crystal	symmetry	system	method	remark	result	lab value
cubic AlAs	-	-	SevenNet-0 (machine-learned potential)	-	average volume per atom 23.5 Å³/atom	volume 22.67 Å³/atom (diffraction)
ScPb2TaO6	Amm2	-	PW91	-	calculated widest band gap in the vicinity of the Fermi level 2.832 eV; calculated gap between the highest occupied and lowest unoccupied levels 2.832 eV	-
orthorhombic HfPtSi	No. 62	(001) slab, film 18.7 angstroms in thickness	r2SCAN+D3(BJ)-ATM	doubtful: it includes the strain energy of another functional's geometry	surface energy σ 2.75 J/m²	-
Ga₆Se₅S	-	2D sheet	PBE0@PBE	doubtful	ionisation energy 6.81 eV	-